Calculated properties

- CaGa3Mn2 (space group Cmcm, #63): DFT (PBE) atomic volume 18.2 A^3/atom
- gallium phosphide (GaP) (space group R-3m, #166), under biaxial strain of -2.4% in the (10-10) plane: GFN1-xTB (tight binding) atomic volume 22.9 A^3/atom [experiment: unstrained GaP (F-43m): volume = 20.24 Å³/atom (diffraction)]
- BCT-zinc oxide: vdW-DF2 atomic volume 13.6 A^3/atom [experiment: ZnO (P63mc): volume = 11.90 Å³/atom (293 K, diffraction)]
- Co7NiSi8 (space group R3), +1.5% biaxial strain in the (0001) plane: GFN1-xTB (tight binding) atomic volume 11.7 A^3/atom
- ε-Cu3Sn (space group Pmmn, #59), uniaxially strained by -3% along [001]: PET-OMAD-S (machine-learned potential) atomic volume 13.7 A^3/atom [experiment: unstrained Cu3Sn (Pmmn): volume = 14.05 Å³/atom (diffraction)]
- selenium (Se) (space group P3121, #152): PBE+D3(BJ) atomic volume 24.3 A^3/atom [experiment: volume = 26.10 Å³/atom (diffraction)]
- NbSi4Ti (space group I4/mmm, #139): MACE-MPA-0 (machine-learned potential) atomic volume 16.5 A^3/atom
- Ga4Zn (space group Ccce, #68): PET-OMat-S (machine-learned potential) atomic volume 19.1 A^3/atom
- CSiTiW (space group R3m, #160): PET-OMat-S (machine-learned potential) atomic volume 13.1 A^3/atom
- CdIn2O6Zn2 (space group R3m, #160), under biaxial strain of -0.8% in the (11-20) plane: SevenNet-l3i5 (machine-learned potential) atomic volume 13.9 A^3/atom
- Cr3Ge (space group Pm-3m, #221): MACE-MPA-0 (machine-learned potential) atomic volume 12.3 A^3/atom
- CsCl-type HgMn (space group Pm-3m, #221): DFT (PBEsol) (remark: not the ground state) atomic volume 17.1 A^3/atom [experiment: volume = 18.21 Å³/atom (diffraction)]
- CaSb2Zn2 (space group P-3m1, #164): DFT (PBE) atomic volume 26.0 A^3/atom [experiment: volume = 25.50 Å³/atom (diffraction)]
- ordered Ga0.2Al0.8P0.4Sb0.6 (space group R3m, #160), under biaxial strain of -2.25% in the (10-10) plane: DFT-LDA atomic volume 24.0 A^3/atom
- niobium phosphide (NbP) (space group I41md, #109), under biaxial strain of -1.5% in the (110) plane: DFT (PBEsol) atomic volume 15.3 A^3/atom
- CaCu2O4 (space group I41/a, #88), under biaxial strain of -3% in the (001) plane: MACE-MPA-0 (machine-learned potential) atomic volume 11.0 A^3/atom
- SrAu2Se4 (space group I41/a): DFT-LDA atomic volume 24.2 A^3/atom
- In2Ga2SeTe3 (space group Fmm2), +3% biaxial strain in the (100) plane: RPBE atomic volume 34.5 A^3/atom
- BaGaHSn (space group P3m1, #156): DFT (PBE) atomic volume 24.6 A^3/atom
- GeVZn2 (space group P4/mmm, #123): SevenNet-0 (machine-learned potential) (remark: doubtful: it relaxed to a cell whose proportions differ from the given one's by over 8%) atomic volume 14.7 A^3/atom
- Ba2Bi2O5 (space group P21/c, #14), under biaxial strain of +2.4% in the (001) plane: DFT (PBE) atomic volume 20.3 A^3/atom
- Gd2Ni5Si4 (space group C2/m): PBE+U atomic volume 15.1 A^3/atom
- ordered Ga0.5Al0.5Sb (space group P3m1, #156): r2SCAN meta-GGA atomic volume 29.2 A^3/atom
- Ba2CaO9Sn3 (space group P-3m1, #164): rigid-ion Morse (force field) atomic volume 13.7 A^3/atom